Si dangling bond (backed by two O and one Ge) near the interface of SiO2 on Ge(001), 1.1 Å into the amorphous SiO2 from interface 2, total charge 0, reaction: Si• + HF → Si-F + H | DFT (r2SCAN) (remark: one path at one site in one model; the released atom ends up bonded, not free; only H's modes are counted, with one too many at the saddle; not checked against measurements) | zero-point vibrational energy (ZPVE) correction to the forward barrier height, with H: -0.063 eV | forward-barrier shift from zero-point motion with deuterium: -0.044 eV | ZPVE correction to the reverse reaction barrier with H: -0.073 eV | zero-point correction to the reverse barrier with deuterium: -0.052 eV | zero-point vibrational energy (ZPVE) correction to the energy of reaction, with H: 0.011 eV | ZPE correction to the reaction energy (D): 0.008 eV
gaseous Pt(CO)2(PH3)⁻, doublet, anion of: dicarbonyl(phosphine)platinum | ωB97X-D3(BJ) | Hirshfeld charge on Pt: -0.14 e | Hirshfeld charge on each CO ligand: -0.37 e | total Hirshfeld charge q of the PH3 moiety: -0.11 e | Hirshfeld spin population ρ<sub>spin</sub>(Pt): 0.22 | ρ<sub>spin</sub> per CO ligand (Hirshfeld): 0.31 | Hirshfeld fragment spin of the phosphane ligand: 0.15
4H-SiC, interstitial Rh (Rh<sub>i</sub>), net spin 1 μB at charge +2 and 2 μB at charge +1 | hybrid DFT (HSE06) (remark: the spin is unsure; the carrier changes its orbital on the way; from an extrapolated curve; such barriers missed their lab check, and real ones can be far lower) | hole capture barrier E<sub>b</sub> (classical, CCD, initial charge state q = +1): 0.23 eV
w-AlN, Al vacancy (V<sub>Al</sub>), charge -1, spin 1, about Cs symmetry, nucleus: N with 4 Al at 1.89 to 1.93 Å, 2.88 Å from the atom with the most spin, mean of 3 alike | DD-PBE0 on HSE06 geometries | ¹⁴N isotropic hyperfine coupling constant: 1.93 MHz | nitrogen-14 anisotropic hyperfine parameter (A∥ − a)/2: 1.04 MHz | e²Qq/h (¹⁴N): 0.12 MHz | N↑ − N↓ in the atom's Voronoi cell: 0.035 electrons
(0001) surface of wurtzite CoO bearing 5.7 bridging OH groups per square nanometre, representing cobalt native oxide, H2O adsorbed on a full inhibitor layer of acetic acid (bound by AcOH + OH* → C2H3O2* + H2O; 5.7 per nm²), 1.40 nm² cell | optB88-vdW//r²SCAN+rVV10 (remark: r2SCAN+rVV10 missed its lab check on layers' densities and losses; this method nearly closes the oxide's gap) | molecular adsorption energy (negative if bound): -0.62 eV
C36 Zn<sub>2</sub>Nb (P6<sub>3</sub>/mmc, hexagonal) | rev-vdW-DF2 | V/N: 14.9 A^3/atom [measured: volume = 15.02 Å³/atom (diffraction)]
bare TiN(100) slab, MoO2Cl2 adsorbed on a full inhibitor layer of pyridine (bound by pyridine → C5H4N* + ½ H2; 4.5 per nm²), less one molecule per cell,, 1.78 nm² cell | r²SCAN+rVV10 (remark: the adsorbed precursor is ionized, so this holds only at about one per cell) | nearest-neighbour distance from the molecule's O to inhibitor H: 2.25 angstrom | z-position of the precursor Mo relative to the top heavy atom of the undisturbed layer: 1.4 angstrom | net Bader charge on the adsorbed molecule: -0.74 e
reaction TaBr5* + AlCl3* → AlBrCl3* + TaBr4* on the Al-terminated Al3Ta(110) surface | RPBE//rev-vdW-DF2 (remark: close to its periodic image, so may depend on the cell's size; further bonds break past the saddle) | activation barrier with respect to the separately adsorbed reactants: 0.85 eV
amorphous gallium zinc oxide with an atomic Ga:Zn ratio of 1:1, O atom (neighbours Ga at 1.84 Å (which has 4 O), Zn at 1.98 Å (4 O), Zn at 2.04 Å (4 O), Zn at 2.21 Å (4 O)), defect-free, quenched sample 1 | r²SCAN ΔSCF (remark: not checked against measurements; a learned potential made the glass) | E<sub>B</sub>(O 1s) − ⟨E<sub>B</sub>(O 1s, defect-free film)⟩: 0.08 eV
an isolated pair of neutral Ge and Tc atoms, lowest electronic state found, relative to the separate atoms | scalar-relativistic r²SCAN (remark: not checked against measurements; r2SCAN's free Tc atom has a configuration that isn't the lowest in CCSD(T)) | interatomic potential energy U(r) at r = 1.6 Å: 7.061 eV | interatomic potential energy U(r) at r = 1.8 Å: -0.051 eV | interatomic potential energy U(r) at r = 2 Å: -2.747 eV
gaseous SiF4(NHMe2), name: (dimethylamine)tetrafluorosilicon | PBE0-D3(BJ)//ωB97X-D3(BJ) (remark: not checked against measurements) | ionization energy without geometry relaxation: 11.45 eV | IE_ad (cation made up of loosely associated fragments): 8.34 eV
a-HfO<sub>2</sub> (6.7 OH/nm²), bis(cyclopentadienyl)dimethylhafnium adsorbed on a full inhibitor layer of trimethoxy(propyl)silane (bound by Si(nPr)(OMe)3 + H* → SiC5H13O2* + CH4O; 2.5 per nm²), 1.19 nm² cell, gas at 10 Pa | transition-state theory on r²SCAN+rVV10 (remark: not checked against measurements; one patch of a glass that a learned potential made; with estimated vibrations) | log10(θ) at adsorption-desorption equilibrium for the intact molecule, 250 °C, reactions ignored: -8.4